Simulation summary

monoclinic TiMo4Al (C2/m), -1.5% [001] uniaxial strain; PBEsol; volume: 15.2 Å³ per atom
KScC2O6 (R-3); r2SCAN; volume: 12.8 Å³ per atom
rhombohedral Cd4Hg3S2Se5 (R3m); PET-OMat-S (machine-learned potential); volume: 23.3 Å³ per atom
hexagonal Ag6ZnGa (P-6m2), P = 6 GPa; PBEsol; volume: 15.4 Å³ per atom
orthorhombic La3NbO7 (Cmcm), +0.8% [010] uniaxial strain; HSE06; volume: 14.9 Å³ per atom; vs measured: unstrained La3NbO7 (Cmcm): volume = 15.01 Å³/atom (diffraction)
Y2Au6Al (C2/m); MACE-MPA-0 (machine-learned potential); volume: 20.6 Å³ per atom
hexagonal ordered Hf0.5Zr0.5 (P-6m2), ε_biax = +3% in the (0001) plane; LDA; volume: 22.1 Å³ per atom
rhombohedral Nb6Cu7 (R-3m); PBEsol; volume: 14.1 Å³ per atom
Ga2Al3B3N8 (P-6m2); r2SCAN+D3(BJ); volume: 13.2 Å³ per atom
triclinic C20H10N2 (P-1), P = 1.5 GPa; r2SCAN+D4 (remark: doubtful: the cell isn't fully relaxed); volume: 9.1 Å³ per atom; vs measured: C20H10N2 (P-1) at ambient pressure: volume = 10.24 Å³/atom (100 K, diffraction)
Sc2Te3 (Fddd), at 1.5 GPa; HSE06; volume: 29.0 Å³ per atom; vs measured: Sc2Te3 (Fddd) at ambient pressure: volume = 29.41 Å³/atom (298 K, diffraction)
tetragonal Ga3BP4 (P-4m2), Pmm2 atomic arrangement; GFN1-xTB (tight binding); volume: 19.8 Å³ per atom
SrGa2As2 (P63/mmc); PBEsol+D3; volume: 23.8 Å³ per atom
tetragonal ZrCuGe (I4/mmm); PET-OMat-S (machine-learned potential); volume: 16.6 Å³ per atom
orthorhombic VNiAs (Pnma), +1% [100] uniaxial strain; r2SCAN; volume: 12.9 Å³ per atom
1T-NbSe2 (P-3m1); GFN1-xTB (tight binding); volume: 17.3 Å³ per atom; vs measured: NbSe2 (P-6m2): volume = 21.56 Å³/atom (diffraction)
orthorhombic Cr2WCo5 (Cmmm); SevenNet-0 (machine-learned potential); volume: 11.5 Å³ per atom
rhombohedral PtNi (R-3m), opposite spins on successive (11-20) layers; PBEsol; volume: 12.9 Å³ per atom
triclinic CuMnO2 (P-1), -2% [100] uniaxial strain; SevenNet-0 (machine-learned potential); volume: 12.0 Å³ per atom; vs measured: unstrained CuMnO2 (C2/m): volume = 11.38 Å³/atom (diffraction)
MnP-type PdSi (Pnma), P = 3 GPa; PET-MAD-S 1.6 (machine-learned potential); volume: 14.4 Å³ per atom; vs measured: PdSi (Pnma) at ambient pressure: volume = 14.65 Å³/atom (diffraction)
orthorhombic RhNi6AgAl8 (Cmmm); PBEsol; volume: 12.4 Å³ per atom
SrAg2SiTe4 (I222); PBEsol; volume: 29.2 Å³ per atom
orthorhombic Bi2WO6 (Aea2); MACE-MPA-0 (machine-learned potential); volume: 14.6 Å³ per atom; vs measured: Bi2WO6 (Pca21): volume = 13.53 Å³/atom (296 K, diffraction)
Cr5Ga2C3 (R-3m), at 12 GPa; r2SCAN; volume: 10.0 Å³ per atom